vdW-DF-cx gives spinel CdIn2O4 (Fd-3m) a calculated minimum direct band gap of 0.945 eV. HSE12 predicts that Al2AgO3Cl (Cm) has a calculated minimum direct band gap of 3.817 eV. CAM-B3LYP gives ScHg2AgSe4 (I-42m) a calculated minimum direct band gap of 3.966 eV. LC-ωPBE gives Cd4ZnSe5 (I-4m2) a calculated minimum direct band gap of 6.236 eV, a VRH shear modulus G of 20.46 GPa, a polycrystalline Young's modulus (Hill) of 55.44 GPa, a second-order elastic constant C11 of 95.95 GPa, a second-order elastic constant C12 of 37.39 GPa and a second-order elastic constant C13 of 55.71 GPa. MS2 predicts that SnGe4Si (Imm2) (pressure: 3 GPa) has a calculated minimum direct band gap of 0.407 eV. HSE06 gives GeSi5N8 (F-43m) a calculated minimum direct band gap of 4.917 eV. PBEsol+D3(BJ) gives ZnCdSeTe (I212121) (pressure: 6 GPa) a calculated minimum direct band gap of 0.781 eV. LDA predicts that Mg2Cd2S3Se (Pmm2) (pressure: 2 GPa) (remark: doubtful: the cell isn't fully relaxed) has a calculated minimum direct band gap of 1.684 eV. DD-RSH-CAM predicts that Sn3S2Se4 (P3m1) (uniaxially strained by +1% along [0001], zero transverse strain) has a calculated minimum direct band gap of 1.893 eV. HSE12s predicts that InN (under +4.5% shear between [1-100] and [0001]) has a calculated minimum direct band gap of 0.729 eV. Experiment gives unstrained InN (wurtzite, P63mc) a band gap of 0.7 eV (298 K, approximate). r2SCAN+D4 predicts that MgTe (R-3m) (under biaxial strain of +1% in the (0001) plane) has a calculated minimum direct band gap of 2.711 eV. As measured, unstrained MgTe (F-43m) has a band gap of 3.5 eV (quoted in the Experimental column of Table 1). r2SCAN predicts that Sc2MgO4 (Imma) has a calculated minimum direct band gap of 4.854 eV. DD-RSH-CAM gives Ga2Ag2S3Te (C2) a calculated minimum direct band gap of 2.268 eV. HSE06+D3 gives F (R-3m) (pressure: 4.5 GPa) a calculated minimum direct band gap of 5.524 eV. M11 gives Li2GeTe3 (Imm2) a calculated minimum direct band gap of 5.219 eV. LDA gives HgF (I4/mmm) a calculated minimum direct band gap of 2.542 eV. PBEsol predicts that CsLi2Sb (R-3m) has a calculated minimum direct band gap of 0.603 eV. DSH gives rhombohedral BiFeO3 (R3c) (+2% biaxial strain in the (10-10) plane, other dimensions held) a calculated minimum direct band gap of 4.600 eV and a maximum local spin moment of 4.346 μB. When BiFeO3 (R3c) is measured, the ordered moment is 3.9 μB (for Fe, give or take 0.2, including the spin that spreads onto neighbouring oxygen, at 5 K, by inelastic neutron scattering, on a single crystal). vdW-DF2 predicts that lonsdaleite (C) has a calculated minimum direct band gap of 5.191 eV. In experiments on C (diamond, Fd-3m), the smallest direct gap is 7.3 eV. HSE06 predicts that ScInO3 (R32) has a calculated minimum direct band gap of 4.741 eV. vdW-DF3-opt1 predicts that MoHgO4 (C2/c) (under biaxial strain of -2.4% in the (100) plane) has a calculated minimum direct band gap of 2.239 eV. SCAN+rVV10 gives Sn3SiO8 (Cmmm) a calculated minimum direct band gap of 2.042 eV. PBE0+SOC gives Zn3Cd2S4Se (I-4m2) (lattice parameters set to Mg2Zn3S4Se values) a calculated minimum direct band gap of 3.033 eV. sX-LDA gives Ga3PAsSb (Imm2) a calculated minimum direct band gap of 0.702 eV. GLLB-SC gives SnAg2MgTe4 (I-4) (+1.2% [100] uniaxial strain) a calculated minimum direct band gap of 0.953 eV. HSE06 predicts that In3AlP4 (I-42m) (-2.4% biaxial strain in the (100) plane) has a calculated minimum direct band gap of 2.043 eV. When In3AlP4 (alloy, P63mc) is measured, the band gap is 2.05 eV (nanostructure, 300 K, cathodoluminescence). PBE0 gives cubic CdSe (F-43m) (-1.5% [110] uniaxial strain) a calculated minimum direct band gap of 2.096 eV, a strain energy per atom of 0.956 meV/atom and an axial stress under uniaxial loading (tensile positive) of -0.719 GPa. When unstrained CdSe (sphalerite, F-43m) is measured, the band gap is 1.7 eV (300 K, direct). r2SCAN+D3(BJ) gives montroydite (HgO) (under biaxial strain of -1% in the (001) plane) a calculated minimum direct band gap of 1.968 eV. PBEsol predicts that Pd3Cs2Se4 (Fmmm) has a calculated minimum direct band gap of 1.117 eV. GW (G0W0@r2SCAN) gives TaAlMg2O6 (Fm-3m) a calculated minimum direct band gap of 3.352 eV. r2SCAN+rVV10 predicts that IrSF (P3m1) has a calculated minimum direct band gap of 2.244 eV. HSE06 gives PbLaSbO6 (P312) (pressure: 5 GPa) a calculated minimum direct band gap of 3.985 eV.